Calculated properties

r²SCAN predicts that a (01-12) slab of intermetallic ThSc2Fe9 in R-3m has a surface energy of 2.01 J/m².
GGA-PBEsol gives Sc2HfSe4 (scandium hafnium selenide) in Cmmm a net magnetic moment of 0.00 μB per atom.
r²SCAN gives a neutral vacant Se site in Chevrel-phase Mo6Se8Tl a change of the net moment by a vacancy of 0.00 μB.
r²SCAN predicts that Li2Mn3O7 (lithium manganese oxide) in P-1 has a bulk modulus of 100 GPa.
r2SCAN+rVV10 predicts that a (0001) slab of SrMg2N2 (strontium magnesium nitride) in P-3m1 has a surface energy of 1.19 J/m².
r²SCAN gives intermetallic YCo3 in Cmcm a net magnetic moment of 1.05 μB per atom. As measured, YCo3 (R-3m) has a net moment of 0.45 μB/atom (by vibrating-sample magnetometry, on a powder).
r2SCAN+rVV10 predicts that NaCl-type barium polonide has a formation energy of -1.86 eV per atom.
r²SCAN gives CaRuO4 in I41/a a volume of 12.9 Å³ per atom.
r²SCAN gives a (041) slab of Ca3Zn2Ge3 (calcium zinc germanide) in Cmcm a surface energy of 0.77 J/m².
r²SCAN predicts that a (110) slab of NO6Ta3 in Cm has an adsorption energy of H2O on a metal or metalloid ion of -1.54 eV.
r²SCAN gives D024 ZrPd3 in P63/mmc a density of 10.65 g/cm³, an energy above competing phases of -140 meV/atom, a cohesive energy of 5.34 eV/atom and a states at Fermi level of 0.19 per eV per atom.
r²SCAN predicts that Ba4Ru3O10 in Cmce has a shear modulus of 49 GPa and a Young's modulus of 127 GPa.
r²SCAN predicts that intermetallic Rh2TaGa in I4/mmm has a density of 12.93 g/cm³, an energy above competing phases of -49 meV/atom, a cohesive energy of 6.11 eV/atom and a states at Fermi level of 0.28 per eV per atom.
derived from HSE06, and from the study of doping limits (r2SCAN, against HSE06's band edges) predicts that bixbyite indium sesquioxide in Ia-3 has a span between the two doping limits of 3.84 eV.
r²SCAN gives a (0001) slab of TiTaN (titanium tantalum nitride) in P3m1 a surface energy of 3.03 J/m².
r²SCAN gives Hf2Zr2N3 in R-3m a volume of 13.5 Å³ per atom.